DFT results

| compound | space group | system | expt. | functional | remark | result |
|---|---|---|---|---|---|---|
| zinc blende BP | - | +4.5% shear strain between [110] and [001] | - | SevenNet-0 (machine-learned potential) | - | strain energy per atom 6.556 meV/atom; shearing stress 3.972 GPa |
| monoclinic In1 S1 Si1 Te2 | C2 | - | - | HSE06+D3(BJ) | - | calculated E_gap 0.96 eV |
| tetragonal C3 Ta1 V2 | P4/nmm | - | - | PET-OMat-S (machine-learned potential) | - | V/N 9.9 A^3/atom |
| rhombohedral O3 Pb1 Sr1 | R-3 | - | O3 Pb1 Sr1 (Pnma): band gap = 1.76 eV (optical) | LDA | - | calculated minimum direct energy gap 1.689 eV |
| orthorhombic ordered InAs0.8Sb0.2 | Imm2 | - | - | r²SCAN | without LO-TO splitting | highest optical phonon frequency at Γ 220 cm^-1 |
| monoclinic Mg1 Na1 O2 Rb1 | C2/c | +3% biaxial strain in the (001) plane | - | HSE | - | calculated E_gap 3.99 eV |
| triclinic Au1 Cd1 Na1 S2 Se2 Si1 | P1 | - | - | GGA-PBEsol | - | harmonic mean of the directional hole effective masses 1.914 m_e |
| WPd3Cu2 | P4/mmm | - | - | HSE | - | ΔEf -0.12 eV/atom |